First-principles data

- NbTaGa2Ba2O10 (P-1): MACE-MPA-0 (machine-learned potential) G_Hill 42.86 GPa, Young's modulus (Voigt–Reuss–Hill average) 114.1 GPa, highest Γ-point phonon frequency of the simulation cell 841.3 cm^-1, Poisson's ratio (Hill) 0.332, polycrystalline P-wave velocity 5.395 km s⁻¹, transverse sound velocity v_t of the polycrystalline aggregate 2.708 km s⁻¹
- AgAlO2 (Pna21): PBEsol (remark: without LO-TO splitting) top zone-centre optical mode 844 cm^-1 [observed: AgAlO2 (3-layer polytype, R-3m): highest zone-centre phonon = 711 cm⁻¹ (powder, Raman)]
- NiAs-type magnesium selenide (P6_3/mmc), +3% biaxial strain parallel to (0001): HSE06 calculated bandgap energy 2.84 eV [observed: unstrained MgSe (zinc blende, F-43m): band gap = 4.05 eV (300 K)]
- Mo3NbTa2 (P4/mmm): MS0 mean atomic volume 16.4 Å³ per atom
- SiGe (P-3m1), -1.5% biaxial strain parallel to (0001): M05 calculated lowest direct bandgap 1.834 eV
- AlGaScN3 (I4mm), at a pressure of 10 GPa: rSCAN calculated lowest direct bandgap 1.173 eV
- TaCs3S2Se2 (Fmm2), +2% biaxial strain parallel to (001): MACE-MPA-0 (machine-learned potential) mean atomic volume 41.1 Å³ per atom
- SiGeBi2Se6 (P31m): optPBE-vdW ΔE_f -0.38 eV atom⁻¹
- Pd2ZrP2 (P-3m1): PBEsol (remark: without LO-TO splitting) top zone-centre optical mode 331 cm^-1
- Cd2Hg2SSe3 (P3m1): HSE06 calculated lowest direct bandgap 0.559 eV, directionally averaged hole effective mass (harmonic mean) 0.171 m_0
- Sn2ScLiO6 (R3), -2.4% strain applied along the [0001] axis: PET-OMat-S (machine-learned potential) lowest zone-centre optic mode frequency (negative when imaginary) 157.7 cm^-1
- Al2La2Sr (Cmmm): HSE06 (remark: doubtful: it includes the strain energy of another functional's geometry) ΔE_f -0.32 eV atom⁻¹